* rhombohedral ordered AlSb0.625As0.375 [R3]: HSE06 theoretical band gap 0.45 eV
* L21 FeCo2Ga, +0.8% (001) biaxial strain: optB86b-vdW theoretical band gap 0.00 eV; vs expt.: unstrained FeCo2Ga (Fm-3m): band gap = 0 eV (metallic, no gap)
* monoclinic ordered Ga1.5Al0.5NP [Cm], [010] axis strained uniaxially by -0.75%: HSE06 theoretical band gap 0.77 eV
* FeB-type MnB [Pnma], +1% (100) biaxial strain: PBEsol+DMFT theoretical band gap 0.00 eV; vs expt.: unstrained MnB (Pnma): band gap = 0 eV (a metal, no gap)
* Ba2Ge [Fm-3m]: LDA theoretical band gap 0.00 eV
* rhombohedral Hg3Sn2Se4Te [R3m]: LDA theoretical band gap 0.00 eV
* tetragonal ordered Mg0.2Zn0.8Se0.4Te0.6 [I-4m2]: r²SCAN theoretical band gap 1.71 eV
* Mg3Ge2ZnO6 [Pm]: HSE06 theoretical band gap 3.25 eV
* delafossite AgAlO2 [R-3m]: rSCAN theoretical band gap 1.85 eV; vs expt.: band gap = 3.2 eV (3-layer polytype, powder, diffuse reflectance)
* rhombohedral Hf2ZrSe6 [R-3]: HSE06+D3(BJ) theoretical band gap 0.71 eV
* triclinic Nb4W [P-1]: HSE06 theoretical band gap 0.00 eV
* rhombohedral Ba2OsBiO6 [R-3], pressurized to 1.5 GPa: PBEsol (remark: not the ground state) theoretical band gap 0.20 eV
* rhombohedral Pb3ZnSTe3 [R3m]: PBE0 (remark: doubtful: this method may have relaxed the cell to another structure than the given one) theoretical band gap 1.24 eV
* tetragonal ordered In0.2Ga0.8P0.4Sb0.6 [I-4m2]: HSE06 theoretical band gap 0.71 eV
* rhombohedral ordered AsSbS1.5Se1.5 [R3m]: TM theoretical band gap 0.47 eV
* tetragonal AgGaS2: LDA+SOC theoretical band gap 0.87 eV; vs expt.: band gap = 2.67 eV (powder, UV-visible diffuse reflectance)
* β-AgMgSb: HISS theoretical band gap 0.00 eV; vs expt.: AgMgSb (I-4c2): band gap = 0.16 eV (estimate from experiment)
* A-type Y2O3 [P-3m1]: vdW-DF-cx theoretical band gap 4.12 eV; vs expt.: Y2O3 (Ia-3): band gap = 5.6 eV (approximate value)
* tetragonal AgAlSnS4 [I-4]: DD-RSH-CAM theoretical band gap 3.35 eV
* trigonal Al3PSb2 [P3m1]: HSE06 theoretical band gap 0.68 eV
* orthorhombic Sc3SiTe2 [Immm]: WC theoretical band gap 0.00 eV
* Ba2CdIn [Fm-3m]: LDA theoretical band gap 0.00 eV
* cubic SrAlO3 [Pm-3m], sheared by +4.5% between the [110] and [001] axes: revTPSS theoretical band gap 0.00 eV
* AgSc2In [Pmmm]: HSE12s theoretical band gap 0.00 eV